First-principles data

When monoclinic NbNi2TeSe2 (space group #11) is calculated with r²SCAN+rVV10, the plasma energy is 1.92 eV, the root-mean-square Fermi velocity is 2.78 ×10⁵ m/s, the interconnect figure of merit ρλ is 40.9 ×10⁻¹⁶ Ω m², the lowest free-carrier plasma energy is 0.59 eV, the max. plasma freq. is 3.04 eV and the electrical resistivity times electron mean free path (ρ·λ) for transport along the best axis is 17.0 ×10⁻¹⁶ Ω m².
When triclinic VN3S2Cl2 (space group #2) is calculated with r²SCAN+rVV10, the elastic tensor component C24 is 2.5 GPa, the elastic tensor component C25 is -0.4 GPa, the elastic tensor component C26 is 2.4 GPa, the elastic tensor component C34 is -3.8 GPa, the elastic tensor component C35 is 3.3 GPa and the elastic tensor component C36 is -3.4 GPa.
We ran r²SCAN shifted to the HSE06 gap on Na2MgCdCl6 (space group R3) and found that its direct absorption onset at α = 1 μm⁻¹ is 5.27 eV, its theoretical absorption onset relative to the band gap is 0.10 eV, its direct absorption onset at α = 10 μm⁻¹ is 5.81 eV, its optical absorption coefficient for vertical transitions at a wavelength of 589 nm is 0.00 per μm and its limiting efficiency of a 0.5-micrometre-thick solar cell based on the direct absorption spectrum is 0.0 %.
We ran r2SCAN meta-GGA on monoclinic La3AuAl3 (space group #12) (remark: metallic, and in good metals electrons carry most of the heat) and found that its K/G is 2.48, its longitudinal wave speed cL is 3.56 km/s, its sound velocity vT (shear mode) is 1.82 km/s, its vm is 2.04 km/s, its Debye temperature is 203 K and its minimum phonon thermal conductivity is 0.45 W m-1 K-1.
We ran r2SCAN meta-GGA on tetragonal PaPdPN (space group #129) and found that its average net Bader charge per Pa atom is 2.36 e, its average net Bader charge per Pd atom is -0.18 e, its average net Bader charge per P atom is -0.66 e and its average net Bader charge per N atom is -1.53 e.
We ran r²SCAN+rVV10 on tetragonal FrAuSe2 (space group #127) and found that its conduction-band effective mass is 0.58 m0.
We ran r2SCAN meta-GGA on triclinic HfPd7Au4 (space group #2) and found that its average volume per atom is 16.1 A^3/atom.
We ran r2SCAN meta-GGA on orthorhombic Sc3Mg2Cu3 (space group #71) (remark: metallic, and in good metals electrons carry most of the heat) and found that its K/G is 1.95, its longitudinal wave speed cL is 5.35 km/s, its sound velocity vT (shear mode) is 2.95 km/s, its vm is 3.29 km/s, its Debye temperature is 372 K and its minimum phonon thermal conductivity is 0.90 W m-1 K-1.
We ran r2SCAN meta-GGA on monoclinic Mg4Zn3Sb2O12 (space group #15) and found that its elastic tensor component C11 is 221 GPa, its elastic tensor component C12 is 112 GPa, its elastic tensor component C13 is 113 GPa, its elastic tensor component C22 is 214 GPa, its elastic tensor component C23 is 110 GPa and its elastic tensor component C33 is 207 GPa.
When cubic TaTcIrAl (space group #216) is calculated with r2SCAN meta-GGA, the ΔHf is -0.83 eV atom⁻¹.
When tetragonal Ca2Cu4SnAs3 (space group #115) is calculated with r2SCAN meta-GGA, the calcium electric field gradient (Vzz) is 1.02 ×10²¹ V/m², the ηQ(Ca) is 0.48, the Ca quadrupolar coupling constant CQ (absolute value) is 1.01 MHz, the Ca NQR frequency ν_NQR (highest line) is 0.210 MHz, the tin electric field gradient (Vzz) is -24.4 ×10²¹ V/m² and the ηQ(Sn) is 0.00.
When Sr2Au2Sb (space group C2/m) is calculated with r²SCAN+rVV10, the antimony electric field gradient (Vzz) is -16.3 ×10²¹ V/m², the ηQ(Sb) is 0.49, the Sb quadrupolar coupling constant CQ (absolute value) is 214 MHz and the Sb NQR frequency ν_NQR (highest line) is 61.4 MHz.
We ran r2SCAN meta-GGA on Ag4AlSn (space group P4/mmm) and found that its resistivity–mean free path product along the worst axis is 22.4 ×10⁻¹⁶ Ω m².
When trigonal BiGaV2O8 (space group #164) is calculated with r2SCAN meta-GGA, the average volume per atom is 13.8 A^3/atom.
We ran r²SCAN+rVV10 on orthorhombic GaAlTe2 (space group #62) and found that its average volume per atom is 29.4 A^3/atom.
When orthorhombic K2LiAgTe2 (space group #72) is calculated with r²SCAN+rVV10, the ΔHf is -0.99 eV atom⁻¹.
When monoclinic BaSr5As4 (space group #12) is calculated with r²SCAN+rVV10, the barium electric field gradient (Vzz) is 16.5 ×10²¹ V/m², the ηQ(Ba) is 0.37, the Ba quadrupolar coupling constant CQ (absolute value) is 94.4 MHz and the Ba NQR frequency ν_NQR (highest line) is 48.3 MHz.
We ran r2SCAN meta-GGA on tetragonal Mg4Pd3In8 (space group #115) and found that its N(EF) is 0.36 per eV per atom.
When tetragonal Sr2PdAuN (space group #123) is calculated with r2SCAN meta-GGA, the N quadrupolar coupling constant CQ (absolute value) is 0.841 MHz and the N NQR frequency ν_NQR (highest line) is 0.631 MHz.
When MgMn6Ge6 (space group Immm) is calculated with r2SCAN meta-GGA, the N(EF) is 0.35 per eV per atom.
Measurements on C6H8CdN10O4 (C2/c) find a volume of 10.58 Å³/atom (193 K, diffraction). We ran r²SCAN+rVV10 on monoclinic C6H8CdN10O4 (space group #15) and found that its average volume per atom is 10.2 A^3/atom.
When La6RuIrAu2 (space group P21/c) is calculated with r2SCAN meta-GGA, the average net Bader charge per La atom is 1.24 e, the average net Bader charge per Ru atom is -1.84 e, the average net Bader charge per Ir atom is -1.99 e and the average net Bader charge per Au atom is -1.79 e.
When orthorhombic CaYZn4 (space group #71) is calculated with r2SCAN meta-GGA, the real dielectric function ε1(633 nm) is -9.9 and the absorptive part ε2 of the complex permittivity for 633 nm light is 8.2.
We ran r2SCAN meta-GGA on BaCaNi3Ge2 (space group Pmma) and found that its elastic tensor component C11 is 92.0 GPa, its elastic tensor component C12 is 56.2 GPa, its elastic tensor component C13 is 52.1 GPa, its elastic tensor component C22 is 156 GPa, its elastic tensor component C23 is 32.7 GPa and its elastic tensor component C33 is 75.0 GPa.